Computed values

Calculations on orthorhombic FeSe2 with WC yield a calculated smallest direct gap of 0.944 eV.

Calculations on cubic HfPdSi in F-43m, No. 216 with LDA yield an elastic constant C44 of 86.31 GPa, a Poisson's ratio (Hill average) of 0.324, a longitudinal speed of sound in a polycrystal of 5.134 km/s, a transverse speed of sound in a polycrystal of 2.619 km/s and an elastic Debye temperature of 335.5 K.

In experiments on unstrained NaAlSi (P4/nmm), a = 4.119, c = 7.362 Å (polycrystal). With PBEsol, we obtain for tetragonal NaAlSi in P4/nmm, No. 129 (+1% (001) biaxial strain) a lattice constant a of 4.147 Å, a lattice constant c of 7.259 Å, a density of 2.076 g/cm³, a mean distance to the nearest neighbour of 2.749 Å, a shortest distance from Na to its first shell of neighbours of 3.108 Å and a longest distance from Na to its first shell of neighbours of 3.544 Å.

With B3PW91, we obtain for Si2GeSn in P-4m2 (-1.5% biaxial strain in the (001) plane, other dimensions held) a calculated band gap of 1.31 eV.

Calculations on antifluorite Rb2Se (-1.5% (001) biaxial strain) with revTPSS yield an energy relative to the unstrained cell of 1.751 meV/atom and a mean in-plane stress, positive in tension of -0.426 GPa.

With PBEsol, we obtain for trigonal Pt3Ni2 in P-3m1, No. 164 a density of 16.41 g/cm³, a mean distance to the nearest neighbour of 2.462 Å, a lattice constant a of 4.052 Å, a lattice constant c of 4.999 Å and a mean distance from the Pt site to its first shell of neighbours of 2.650 Å.

Calculations on trigonal ordered Mg0.5Cd0.5Se in P3m1, No. 156 (lattice fixed to that of MgZnSe2) with PBE yield a hole mass (harmonic mean over directions) of 0.370 m_e.

In experiments on unstrained AlP (F-43m), the smallest direct gap is 3.56 eV (300 K). With HSE06@PBE, we obtain for zinc-blende AlP in F-43m (+0.8% biaxial strain in the (110) plane) a calculated smallest direct gap of 3.968 eV.

With PBE, we obtain for NbC in P63/mmc (on the lattice of NbN) (remark: doubtful) a mean Fermi velocity of 4.299 10⁵ m/s.

Experimentally, V3Si (Pm-3n) has a volume of 13.03 Å³/atom (diffraction). With LDA, we obtain for cubic V3Si a volume of 12.2 Å³ per atom.

With LDA, we obtain for Li2ZnGe in F-43m a formation energy of -0.38 eV per atom.

With SCAN, we obtain for tetragonal RuCoAl2 in P4/mmm, No. 123 a density of states within about 0.2 eV of the Fermi level of 0.445 states/eV per atom and a mean Fermi velocity of 4.792 10⁵ m/s.

Calculations on chalcopyrite LiInTe2 in I-42d, No. 122 with PET-OMAD-S (machine-learned potential) yield a shear modulus (Hill average) of 12.01 GPa, a Young's modulus (Hill average) of 31.36 GPa, an elastic constant C11 of 36.53 GPa, an elastic constant C12 of 20.98 GPa, an elastic constant C13 of 21.82 GPa and an elastic constant C33 of 39.87 GPa.

With PBE, we obtain for hexagonal LaPt5 in P6/mmm, No. 191 (lattice fixed to that of LaZn5) a density of states within about 0.2 eV of the Fermi level of 0.731 states/eV per atom.

With PBE, we obtain for NaTl-type LiZn a density of states within about 0.2 eV of the Fermi level of 0.316 states/eV per atom and a mean Fermi velocity of 9.939 10⁵ m/s.

Calculations on zinc-blende Si0.5Ge0.5 in F-43m, No. 216 with PBEsol yield a density of 3.942 g/cm³, a mean distance to the nearest neighbour of 2.397 Å, a mean distance from Ge to its 4 nearest neighbours of 2.397 Å and a mean distance from Si to its 4 nearest neighbours of 2.397 Å.